[r2SCAN] magnesium tin nitride (MgSnN2) (space group R3m, #160): lattice constant a = 3.406 Å, lattice constant c = 16.78 Å
[WC] HfTiO4 (space group C2/m) (remark: doubtful: it includes the strain energy of another functional's geometry): formation energy = -3.4 eV/atom; vs measured: HfTiO4 (orthorhombic alpha-PbO2 type, disordered, Pbcn): formation enthalpy -2034 kJ/mol, or -3.513 eV/atom (powder, 298 K, oxide-melt solution calorimetry with tabulated oxide enthalpies)
[MS2] t-hafnium dioxide(100) slab, film 8.8 angstroms in thickness: ionization energy = 5.1 eV
[SCAN] Al2InGaO6 (aluminum indium gallium oxide) (space group R3, #146), Zn_Ga, 1-in-4 replacement (remark: doubtful: it includes the strain energy of another functional's geometry): substitution energy = 3.0 eV